DFT results

compound	space group	system	method	volume [Å³ per atom]	observed
Ba2CoMoO6	No. 225	at 10 GPa	DFT-r2SCAN	12	Ba2CoMoO6 (Fm-3m) at ambient pressure: volume = 13.22 Å³/atom (diffraction)
CN4Nb5	No. 166	at 6 GPa	DFT-PBEsol	10	-
CGa6Ti2	No. 225	-	PET-OMat-S (machine-learned potential)	16	-
AgNiW2	No. 47	-	DFT-PBEsol	14	-
niobium diantimonide	No. 12	-3.6% isotropic strain within the (010) plane	PET-OMAD-S (machine-learned potential)	21	unstrained NbSb2 (C2/m): volume = 22.35 Å³/atom (diffraction)
BiSb5Te6	P3m1	-	PET-OMAD-S+D3(BJ) (machine-learned potential)	30	-
HfSe8TiZr2	No. 160	-	DFT-PBEsol	21	-
AsIn2Sb	No. 115	-	DFT (LDA)	31	-